compound & symmetry & system & theory & remark & result & expt. \\
\hline
Al2GaSbAs2 & P1, #1 & - & HSE & - & formation energy -0.45 eV per atom & - \\
Ba4Y3LuO10 & Cm, #8 & -2% (010) biaxial strain & r²SCAN & - & energy relative to the unstrained cell 7.153 meV/atom; mean in-plane stress, positive in tension -3.176 GPa & - \\
Ta4CN & I-4m2, #119 & - & GGA-PBEsol & - & lowest optical phonon at the zone centre (negative if imaginary) 125.4 cm⁻¹ & - \\
Ca2RuPtO6 & C2/m, #12 & - & r²SCAN & - & mean distance from Pt to its 6 nearest neighbours 2.039 Å; mean distance from Ru to its 6 nearest neighbours 2.019 Å & - \\
SrHfSb & I4/mmm, #139 & - & r²SCAN & - & volume 29.3 Å³ per atom & - \\
Sn7C3 & Imm2, #44 & - & HSE & - & density of states within about 0.2 eV of the Fermi level 0.193 states/eV per atom & - \\
Sn2Ge3C & P3m1, #156 & +2.4% (10-10) biaxial strain & MACE-MPA-0 (machine-learned potential) & - & volume 23.2 Å³ per atom & - \\
SrZn2MgGa & I4mm, #107 & - & HSE & doubtful: it includes the strain energy of another functional's geometry & formation energy -0.19 eV per atom & - \\
antiperovskite Sr3NSb & - & - & PBE0-1/3 & - & calculated band gap 2.02 eV & optical gap 1.15 eV (at an unstated temperature, by diffuse reflectance, on a powder) \\
HfTi5C6 & P-3m1 & - & GFN1-xTB (tight binding) & - & volume 10.1 Å³ per atom & - \\
HfSn2S3Se3 & R3, #146 & - & MACE-MPA-0+D3(BJ) (machine-learned potential) & without LO-TO splitting & highest zone-center phonon frequency 299 cm⁻¹ & - \\
Ge2Si & I-4m2, #119 & +1.5% [001]/[110] shear strain & HSE & - & calculated band gap 1.00 eV & - \\
NiPSe3 & C2/m & +3.6% biaxial strain in the (001) plane, other dimensions held & LDA & not the ground state & net magnetic moment 0.24 μB per atom & - \\
AuCu & R-3m, #166 & - & GGA-PBEsol & - & resistivity from phonons at 300 K (in the basal plane) 3.175 μΩ cm; resistivity from phonons at 300 K (along c) 3.292 μΩ cm; electron-phonon coupling constant λ 0.210; electrons' mean free path at 300 K 25.37 nm & AuCu (Fm-3m): resistivity 14 μΩ cm (atomically disordered) \\
SiGe & Fmmm, #69 & -1% (001) biaxial strain & AM05 & - & volume 22.5 Å³ per atom & - \\
magnesite (magnesium carbonate) & - & (0001)-plane biaxial strain: +1.5%, cell clamped out of plane & WC & - & mean electron effective mass 1.16 electron masses & - \\